With the learned potential PET-MAD, at its own relaxed structure and not DFT's, we obtain for rhombohedral W5N8 in R32 a mean atomic volume of the MLFF-optimized structure of 13.25 A^3/atom, an E_f (MLIP energies, MLIP-relaxed geometries) of -0.033 eV atom⁻¹ and a formation energy with respect to competing phases, with relaxations and energies from the same ML interatomic potential of 437 meV atom⁻¹.
Calculations on Be3P2 in P-4m2 with the learned potential PET-MAD, at its own relaxed structure and not DFT's yield a mean atomic volume of the MLFF-optimized structure of 13.06 A^3/atom, an E_f (MLIP energies, MLIP-relaxed geometries) of -0.322 eV atom⁻¹ and a formation energy with respect to competing phases, with relaxations and energies from the same ML interatomic potential of 14 meV atom⁻¹.
With the learned potential PET-MAD, at its own relaxed structure and not DFT's, we obtain for monoclinic Cu2Hg2O5 in C2 a mean atomic volume of the MLFF-optimized structure of 12.22 A^3/atom, an E_f (MLIP energies, MLIP-relaxed geometries) of -0.386 eV atom⁻¹ and a formation energy with respect to competing phases, with relaxations and energies from the same ML interatomic potential of 151 meV atom⁻¹.
With the learned potential PET-OMATPES, at its own relaxed structure and not DFT's, we obtain for CaMnSeO4 in P21/c a mean atomic volume of the MLFF-optimized structure of 14.80 A^3/atom, an E_f (MLIP energies, MLIP-relaxed geometries) of -1.860 eV atom⁻¹ and a formation energy with respect to competing phases, with relaxations and energies from the same ML interatomic potential of 243 meV atom⁻¹.
With the learned potential PET-MAD, at its own relaxed structure and not DFT's, we obtain for tetragonal Au4MoO4 in P-4 a mean atomic volume of the MLFF-optimized structure of 22.49 A^3/atom, an E_f (MLIP energies, MLIP-relaxed geometries) of -0.670 eV atom⁻¹ and a formation energy with respect to competing phases, with relaxations and energies from the same ML interatomic potential of 272 meV atom⁻¹.
Calculations on monoclinic Ag2RhHfO5 in P21 with the learned potential PET-MAD, at its own relaxed structure and not DFT's yield a mean atomic volume of the MLFF-optimized structure of 12.74 A^3/atom, an E_f (MLIP energies, MLIP-relaxed geometries) of -1.567 eV atom⁻¹ and a formation energy with respect to competing phases, with relaxations and energies from the same ML interatomic potential of 69 meV atom⁻¹.
Calculations on hexagonal Zn4In2O7 in P63/mmc with the learned potential PET-MAD, at its own relaxed structure and not DFT's yield a mean atomic volume of the MLFF-optimized structure of 12.62 A^3/atom, an E_f (MLIP energies, MLIP-relaxed geometries) of -1.655 eV atom⁻¹ and a formation energy with respect to competing phases, with relaxations and energies from the same ML interatomic potential of 80 meV atom⁻¹.
With the learned potential PET-MAD, at its own relaxed structure and not DFT's, we obtain for orthorhombic Pt3Sb2 in Ibam a mean atomic volume of the MLFF-optimized structure of 19.44 A^3/atom, an E_f (MLIP energies, MLIP-relaxed geometries) of -0.362 eV atom⁻¹ and a formation energy with respect to competing phases, with relaxations and energies from the same ML interatomic potential of 40 meV atom⁻¹.
Calculations on Ir2Zn3Sn2 in P63/mmc with the learned potential PET-MAD, at its own relaxed structure and not DFT's yield a mean atomic volume of the MLFF-optimized structure of 16.83 A^3/atom, an E_f (MLIP energies, MLIP-relaxed geometries) of -0.099 eV atom⁻¹ and a formation energy with respect to competing phases, with relaxations and energies from the same ML interatomic potential of 210 meV atom⁻¹.
With the learned potential PET-MAD, at its own relaxed structure and not DFT's, we obtain for triclinic InHfF7 in P-1 a mean atomic volume of the MLFF-optimized structure of 13.49 A^3/atom, an E_f (MLIP energies, MLIP-relaxed geometries) of -3.507 eV atom⁻¹ and a formation energy with respect to competing phases, with relaxations and energies from the same ML interatomic potential of 16 meV atom⁻¹.
Calculations on SrZr2O5 in Pnma with the learned potential PET-MAD, at its own relaxed structure and not DFT's yield a mean atomic volume of the MLFF-optimized structure of 13.68 A^3/atom, an E_f (MLIP energies, MLIP-relaxed geometries) of -3.528 eV atom⁻¹ and a formation energy with respect to competing phases, with relaxations and energies from the same ML interatomic potential of 139 meV atom⁻¹.
Calculations on orthorhombic Sc2Si in Amm2 with the learned potential PET-MAD, at its own relaxed structure and not DFT's yield a mean atomic volume of the MLFF-optimized structure of 20.84 A^3/atom, an E_f (MLIP energies, MLIP-relaxed geometries) of -0.677 eV atom⁻¹ and a formation energy with respect to competing phases, with relaxations and energies from the same ML interatomic potential of 59 meV atom⁻¹.
Calculations on orthorhombic Sc2Ni in Pnma with the learned potential PET-OMATPES, at its own relaxed structure and not DFT's yield a mean atomic volume of the MLFF-optimized structure of 18.74 A^3/atom, an E_f (MLIP energies, MLIP-relaxed geometries) of -0.325 eV atom⁻¹ and a formation energy with respect to competing phases, with relaxations and energies from the same ML interatomic potential of -5 meV atom⁻¹.
Calculations on monoclinic Ag4CoS3 in Pc with the learned potential PET-OMATPES, at its own relaxed structure and not DFT's yield a mean atomic volume of the MLFF-optimized structure of 18.13 A^3/atom, an E_f (MLIP energies, MLIP-relaxed geometries) of -0.205 eV atom⁻¹ and a formation energy with respect to competing phases, with relaxations and energies from the same ML interatomic potential of 37 meV atom⁻¹.
With the learned potential PET-MAD, at its own relaxed structure and not DFT's, we obtain for monoclinic Zr2MoN4 in P21/m a mean atomic volume of the MLFF-optimized structure of 12.50 A^3/atom, an E_f (MLIP energies, MLIP-relaxed geometries) of -1.348 eV atom⁻¹ and a formation energy with respect to competing phases, with relaxations and energies from the same ML interatomic potential of 46 meV atom⁻¹.
Calculations on hexagonal CdO (cadmium(II) oxide) in P63/mmc with the learned potential PET-MAD, at its own relaxed structure and not DFT's yield a mean atomic volume of the MLFF-optimized structure of 15.30 A^3/atom, an E_f (MLIP energies, MLIP-relaxed geometries) of -1.228 eV atom⁻¹ and a formation energy with respect to competing phases, with relaxations and energies from the same ML interatomic potential of 47 meV atom⁻¹. Experiment gives CdO (Fm-3m) a volume of 12.94 Å³/atom (diffraction). Experiment gives CdO (NaCl structure, Fm-3m) a formation enthalpy of -61 kcal/mol.